{"formula": "FeMoHf", "sg": "Imma, no. 74", "xc": "PBEsol", "formation enthalpy [eV atom⁻¹]": -0.20}
{"formula": "C6H7ClO3", "sg": "P1", "xc": "RPA@r²SCAN", "formation enthalpy [eV atom⁻¹]": -0.26}
{"formula": "Rb2KAu3Bi2", "sg": "R-3m", "xc": "LDA", "remark": "doubtful: it includes the strain energy of another functional's geometry", "formation enthalpy [eV atom⁻¹]": -0.33}
{"formula": "NiCoFe14", "sg": "I4/mmm, no. 139", "xc": "PBEsol", "formation enthalpy [eV atom⁻¹]": 0.01}
{"formula": "LiAlO2", "sg": "I-42d", "expt.": "LiAlO2 (P41212): formation enthalpy -1190 kJ/mol (298 K, Kubaschewski's thermochemical tables)", "xc": "N12", "formation enthalpy [eV atom⁻¹]": -2.68}
{"formula": "NbK2FrO4", "sg": "I-42m, no. 121", "xc": "r2SCAN", "formation enthalpy [eV atom⁻¹]": -2.37}
{"formula": "SnMgCs2S4", "sg": "I-42m, no. 121", "xc": "PET-MAD-S 1.6 (machine-learned potential)", "formation enthalpy [eV atom⁻¹]": -1.25}
{"formula": "InCsBr3", "sg": "R-3, no. 148", "xc": "r2SCAN", "formation enthalpy [eV atom⁻¹]": -1.54}
{"formula": "PbZnNaSb", "sg": "F-43m, no. 216", "xc": "vdW-DF3-opt2", "formation enthalpy [eV atom⁻¹]": -0.04}
{"formula": "AgGaP2Se6", "sg": "P-31c", "xc": "rMS-RPBEl", "remark": "doubtful: it includes the strain energy of another functional's geometry", "formation enthalpy [eV atom⁻¹]": -0.14}
{"formula": "Re2Ta2S7Te", "sg": "P3m1, no. 156", "xc": "vdW-DF3-opt1", "formation enthalpy [eV atom⁻¹]": -0.76}
{"formula": "SnPbSrO4", "sg": "Cmcm, no. 63", "xc": "PBEsol", "formation enthalpy [eV atom⁻¹]": -1.92}